{"formula": "In₃Ga₂AlN₆", "sg": "Cm, no. 8", "case": "at 8 GPa", "xc": "DFT-PBE", "distance from Al to its farthest first-shell neighbor [Å]": 1.971, "ΔV/V_0 [%]": -4.847}
{"formula": "HgIn₂Se₄", "sg": "Aem2, no. 39", "observed": "HgIn2Se4 (defect chalcopyrite, I-4): density = 6.3 g/cm³", "xc": "DFT-PBEsol", "D_calc [g cm⁻³]": 6.285, "mean NN distance [Å]": 2.594, "cell length a [Å]": 8.257, "lattice parameter b [Å]": 8.266, "c-axis lattice parameter [Å]": 11.55, "average distance from the Hg site to its 4 nearest neighbors [Å]": 2.661}
{"formula": "Pb5S3Se2", "sg": "R-3m", "case": "+4.5% biaxial strain in the (0001) plane", "xc": "PET-OMAD-S (machine-learned potential)", "ΔE vs. the undeformed cell [meV/atom]": 17.76, "mean biaxial stress (tension positive) [GPa]": 2.390}
{"formula": "WTi₂VO₈", "sg": "Pmmm, no. 47", "case": "-1.5% uniaxial strain along [100], other dimensions held", "xc": "SevenNet-0 (machine-learned potential)", "remark": "doubtful: it relaxed to a cell whose proportions differ from the given one's by over 8%", "ΔE vs. the undeformed cell [meV/atom]": 2.579, "uniaxial stress σ (positive in tension) [GPa]": -4.970}
{"formula": "InGaZnO₄", "sg": "R3m, no. 160", "case": "-0.5% uniaxial strain along [0001]", "observed": "unstrained InGaZnO4 (amorphous): electron mass = 0.34 m_e", "xc": "DFT-PBEsol", "electron band mass [m_e]": 0.19}
{"formula": "Sr2TiSnO6", "sg": "I4/m", "case": "-4.5% biaxial strain in the (100) plane", "xc": "DFT-PBEsol", "c-axis lattice parameter [Å]": 7.668, "D_calc [g cm⁻³]": 6.146, "mean NN distance [Å]": 2.038, "d_min(Sn–first shell) [Å]": 1.966, "distance from Sn to its farthest first-shell neighbor [Å]": 2.045, "perpendicular strain ε_⊥ along the (100) normal [%]": 3.568}
{"formula": "ordered Ga₀.₅Al₀.₅", "sg": "R3̄m, no. 166", "case": "-3% biaxial strain in the (10-10) plane", "xc": "DFT-PBEsol", "remark": "doubtful", "ΔE vs. the undeformed cell [meV/atom]": 5.670}
{"formula": "BaCd₂P₂", "sg": "P3̄m1, no. 164", "observed": "band gap = 1.51 eV (extrapolated with Varshni's formula, for 0 K, by photoluminescence)", "xc": "GW (G0W0 from PBE)", "theoretical direct band gap [eV]": 1.136}